Computed values

- cubic perovskite CsCaBr3 (space group Pm-3m, No. 221): AM05 calculated minimum vertical band gap 4.729 eV
- rhombohedral Si3Ge5 (space group R3m, No. 160): r2SCAN-L calculated minimum vertical band gap 0.760 eV
- rhombohedral Cu3NbSeTe3 (space group R3m, No. 160): TPSSh calculated minimum vertical band gap 2.089 eV
- tetragonal KLiZnS2 (potassium lithium zinc sulfide) (space group I-4m2, No. 119): LDA calculated minimum vertical band gap 2.280 eV
- trigonal Sr2CaO3 (strontium calcium oxide) (space group P-3m1, No. 164): HSE06 calculated minimum vertical band gap 5.042 eV
- tetragonal Li2ScGaSe4 (lithium scandium gallium selenide) (space group I-4, No. 82): r2SCAN+D3(BJ)-ATM calculated minimum vertical band gap 2.744 eV
- Na3TaSe4 (space group I-42m): HSE06 calculated minimum vertical band gap 3.403 eV
- orthorhombic Cu2ZnSiSe2Te2 (space group Fmm2, No. 42): GW (G₀W₀@HSE06) calculated minimum vertical band gap 1.141 eV
- tetragonal Ba2HfO4 (barium hafnium oxide) (space group I4/mmm, No. 139): RS-DDH calculated minimum vertical band gap 5.806 eV
- scheelite-type CaMoO4 (space group I41/a, No. 88), +2% [001] uniaxial strain, lateral dimensions fixed: DD-r2SCANH calculated minimum vertical band gap 6.146 eV [expt.: unstrained CaMoO4 (I41/a): band gap = 3.87 eV (powder, optical band gap)]
- monoclinic SiGe3O8 (space group C2/m, No. 12): HSE06 calculated minimum vertical band gap 4.477 eV
- orthorhombic B5N3PAs (space group Imm2, No. 44), external pressure of 2 GPa: HSE06 calculated minimum vertical band gap 1.279 eV